Calculated properties

PBE+D3 predicts that β-brass (CuZn) (space group Pm-3m) has an isotropic shear modulus of 38.9 GPa, an isotropic Young's modulus of 106 GPa, an isotropic Poisson's ratio of 0.369, an elastic constant C11 of 144 GPa, an elastic constant C12 of 132 GPa and an elastic constant C13 of 132 GPa. When it is measured, the shear modulus is 36.9 GPa (298 K, Hill average of single-crystal elastic constants, ultrasonic), the Poisson's ratio is 0.356 (298 K, adiabatic, Hill average of single-crystal elastic constants, ultrasonic), the C11 is 127.9 GPa (beta-brass, single crystal, 298 K, ultrasonic pulsing) and the C12 is 110 GPa (B2, single crystal, 298 K). When CuZn (bcc) is measured, the Young's modulus is 98.067 GPa (polycrystal).
RPA gives cubic SrF2 (using the r²SCAN-relaxed structure) a bulk modulus of 74 GPa. In experiments on it, the bulk modulus is 74 GPa.
r2SCAN gives CdSiP2 chalcopyrite a lattice constant a of 5.692 Å and a lattice constant c of 10.479 Å. In the lab, CdSiP2 (I-42d) shows a = 5.678, c = 10.431 Å (chalcopyrite, 298 K).
HSE06+D3 predicts that Co3O4 (space group Fd-3m) (remark: D3 may have made this false) has a calculated least direct gap of 3.54 eV.
revTPSS gives chalcopyrite CdGeAs2 (space group I-42d) an isotropic shear modulus of 26.6 GPa, an isotropic Young's modulus of 68.8 GPa, an isotropic Poisson's ratio of 0.293, an elastic constant C11 of 82.6 GPa, an elastic constant C12 of 42.6 GPa and an elastic constant C13 of 44.4 GPa. As measured, it has a shear modulus of 28 GPa, a Young's modulus of 74 GPa, a Poisson's ratio of 0.32, a C11 of 94.5 GPa (chalcopyrite, single crystal, 290 K, ultrasonic wave velocity), a C12 of 59.6 GPa (chalcopyrite, single crystal, 290 K, ultrasonic wave velocity) and a C13 of 59.7 GPa (chalcopyrite, single crystal, 290 K, ultrasonic wave velocity).
B3LYP gives monoclinic Na2In2GeSe6 (space group Cc) a volume of 31.4 Å³ per atom. In experiments on it, the volume is 28.33 Å³/atom (293 K, diffraction).
HSE06 predicts that hexagonal ReB2 has a Debye temperature of 767 K. As measured, ReB2 (P63/mmc) has a Debye temperature of 738 K (polycrystal, 300 K, from elastic constants, resonant ultrasound spectroscopy).
vdW-DF2 gives B2 RuAl (space group Pm-3m) a formation energy of -0.66 eV per atom. Measurements on it find a formation enthalpy of -124 kJ/mol (give or take 0.017, by direct synthesis calorimetry).
PET-OMat (a learned potential that was trained on PBE), at its own relaxed structure and not DFT's predicts that LaPt (space group Cmcm) has a volume of 25.5 Å³ per atom.
vdW-DF3-opt2 gives face-centered cubic Pd a lattice constant a of 3.909 Å. When it is measured, a = 3.888 Å (face-centred cubic, 300 K, x-ray diffraction).
vdW-DF3-opt2 predicts that rutile ZnF2 has a volume of 11.8 Å³ per atom. As measured, it has a volume of 11.56 Å³/atom (293 K, diffraction).
G0W0 from r2SCAN gives CdIn2S4 (space group Fd-3m) (on the r2SCAN structure) a calculated band gap of 2.41 eV. In experiments on it, the band gap is 2.3 eV (spinel).
G0W0 from PBE gives Rb3Sb2Br9 (space group P-3m1) (on the r2SCAN+rVV10 structure) a calculated least direct gap of 3.00 eV. When it is measured, the optical gap is 2.48 eV.
LAK predicts that 3C-SiC (space group F-43m) has a TO phonon at Γ of 801 cm⁻¹. Experimentally, SiC (F-43m) has a zone-centre TO phonon of 793 cm⁻¹ (3C (zincblende), inelastic X-ray scattering).
LAK predicts that monoclinic TaPt3 (space group P2_1/m) has a formation energy of -0.73 eV per atom.
B3LYP predicts that monoclinic Tl3CuNb2Se12 (space group P2_1/c) (remark: it relaxed far from the starting structure) has a calculated band gap of 2.27 eV.
PBEsol, Reuss's bound at 300 K, on the crystal relaxed again in that gives body-centered orthorhombic BeH2 a bulk modulus of 22 GPa.
PBEsol predicts that pyrite-type OsS2 (space group Pa-3) has a volume of 14.6 Å³ per atom. Experimentally, OsS2 (Pa-3) has a volume of 14.79 Å³/atom (diffraction).
revPBE+D3 gives rock-salt NaCl (space group Fm-3m) a TO phonon at Γ of 181 cm⁻¹. Measurements on it find a zone-centre TO phonon of 164 cm⁻¹ (cubic).
r2SCAN gives Heusler Pd2ZrAl a lattice constant a of 6.432 Å. In the lab, it shows a = 6.39 Å (L2_1, polycrystal, powder XRD Rietveld).
OFR2 gives Au (space group Fm-3m) an elastic constant C33 of 181 GPa, an elastic constant C44 of 27.9 GPa and an elastic constant C66 of 27.9 GPa. In experiments on it, the C44 is 42 GPa (fcc, 298 K).
HSE06+D3 predicts that zinc-blende GaN has a lattice constant a of 4.465 Å. In the lab, it shows a = 4.503 Å (zincblende, 300 K).
r2SCAN0 gives ceria (CeO2) (space group Fm-3m) an elastic constant C33 of 420 GPa, an elastic constant C44 of 60.0 GPa and an elastic constant C66 of 60.0 GPa. In experiments on CeO2 (Fm-3m), the C44 is 60 GPa (fluorite, single crystal, 298 K).
PBE+U gives ilmenite NiTiO3 (space group R-3) a static dielectric constant of 20.9. In the lab, it shows a static permittivity of 14.83 (powder, 0 K, capacitance at 1 kHz).
DD-r2SCANH with spin-orbit coupling predicts that beta-GaS (space group P63/mmc) (on the r2SCAN+rVV10 structure) has a calculated least direct gap of 3.26 eV. As measured, it has a smallest direct gap of 2.92 eV (modulated reflectance at room temperature).
LDA predicts that orthorhombic CaMgSi (space group Pnma) has a lattice constant a of 7.301 Å, a lattice constant b of 4.345 Å and a lattice constant c of 8.132 Å. Measurements on it find a = 7.482, b = 4.432, c = 8.313 Å (on the paper's own axes).
HSEsol gives hexagonal Y5Si3 (space group P6_3/mcm) a volume of 24.0 Å³ per atom.
HSE06+D3 gives cubic AlP a static dielectric constant of 9.2. Experiment gives it a static permittivity of 9.8 (300 K).
r2SCAN0 predicts that orthorhombic BaLa2In2Se7 (space group Pbam) has a volume of 27.9 Å³ per atom.
PBEsol gives monoclinic Ba2B6O9(OH)4 (space group P2_1) a volume of 9.8 Å³ per atom. In the lab, it shows a volume of 9.86 Å³/atom (296 K, diffraction).
revPBE predicts that hexagonal MnPtGa (space group P6_3/mmc) (remark: in its own antiferromagnetic order) has a magnetic moment of 0.00 μB per atom. As measured, it has a saturation moment per atom of 1.05 μB (Ni2In type, powder, magnetometry).
PBE0 predicts that baddeleyite-type HfO2 has a calculated band gap of 6.48 eV. In experiments on it, the band gap is 5.7 eV (monoclinic).